HfWN2 (No. 187) / PET-MAD-S 1.6 (machine-learned potential) / average volume per atom: 10.9 Å³ per atom
germanium telluride (No. 62) / GGA-PBE / average volume per atom: 27.5 Å³ per atom; vs measured: GeTe (Fm-3m): volume = 26.81 Å³/atom (diffraction)
PbBrI (No. 160) / rev-vdW-DF2 / average volume per atom: 39.1 Å³ per atom
zirconium nitride (No. 194) / GGA-PBEsol / average volume per atom: 11.7 Å³ per atom; vs measured: ZrN (Fm-3m): volume = 11.99 Å³/atom (diffraction)
cubic lanthanum aluminate / GGA-PBEsol / average volume per atom: 10.7 Å³ per atom; vs measured: volume = 11.08 Å³/atom (diffraction)
ordered PdSi0.5Ge0.5 (No. 4) / PET-OMat-S (machine-learned potential) / average volume per atom: 15.8 Å³ per atom
Mg3CdZn2O6 (No. 8) / MACE-MPA-0 (machine-learned potential) / average volume per atom: 10.6 Å³ per atom
Cs2Ge2Cl3Br3 (Cm) / PET-OMat-S+D3(BJ) (machine-learned potential) / average volume per atom: 33.6 Å³ per atom
Sn2AsBr (Pmn21) / rev-vdW-DF2 / average volume per atom: 29.4 Å³ per atom
GaAlO3 (No. 155) / MACE-MPA-0 (machine-learned potential) / average volume per atom: 9.3 Å³ per atom
MnRhP4 (P2/m) / MACE-MPA-0 (machine-learned potential) / average volume per atom: 14.0 Å³ per atom
AgAl (No. 166) / GGA-PBE / average volume per atom: 17.0 Å³ per atom
hcp Ca (P63/mmc) / DFT-LDA / average volume per atom: 37.7 Å³ per atom; vs measured: Ca (Fm-3m): volume = 43.63 Å³/atom (299 K, diffraction)
TaNb2C3 (No. 71) / GGA-PBE / average volume per atom: 11.3 Å³ per atom
spinel CdCr2S4 (Fd-3m) / PET-OMat-S (machine-learned potential) / average volume per atom: 19.6 Å³ per atom; vs measured: volume = 19.05 Å³/atom (diffraction)
ordered Ga0.5Al0.5As0.5P0.5 (No. 24) / r2SCAN+D3(BJ)-ATM / average volume per atom: 21.3 Å³ per atom
ordered Cd0.4Zn0.6S (No. 160) / Stillinger-Weber (force field) / average volume per atom: 21.7 Å³ per atom
Zr2Rh2BiSb (No. 160) / PET-MAD-S 1.6 (machine-learned potential) / average volume per atom: 21.3 Å³ per atom
β′-AgCd / r²SCAN / average volume per atom: 18.8 Å³ per atom; vs measured: volume = 18.46 Å³/atom (diffraction)
rock-salt LiCl (Fm-3m) / GGA-PBE / average volume per atom: 17.0 Å³ per atom; vs measured: volume = 17.00 Å³/atom (diffraction)
CdZnO2 (P4/mmm) / MACE-MPA-0 (machine-learned potential) / average volume per atom: 12.1 Å³ per atom
HfVSi (P4/nmm) / PET-OMAD-S (machine-learned potential) / average volume per atom: 15.6 Å³ per atom
ordered Ba0.5Sr1.5AlNbO6 (No. 107) / GGA-PBEsol / average volume per atom: 12.1 Å³ per atom
GeBiSbTe4 (No. 160) / rev-vdW-DF2 / average volume per atom: 31.9 Å³ per atom